orthorhombic perovskite potassium niobate, input structure: Amm2 (No. 38) / PBE / formation energy -2.62 eV atom⁻¹ [observed: formation enthalpy -1336 kJ/mol, or -2.769 eV/atom (orthorhombic perovskite, powder, 298 K, oxide melt solution calorimetry with thermochemical cycle)]
Na3LiCrO4 [P-1, No. 2] / PBE+U / formation energy -1.96 eV atom⁻¹
SrSe2 [I4/mmm], on the lattice of CaSe2 / LDA (remark: without LO-TO splitting) / highest phonon wavenumber at q = 0 (without LO–TO splitting) 201 1/cm
ordered ScGa0.5Al0.5O3 [R3, No. 146] / PBE / volume per atom 10.6 A^3/atom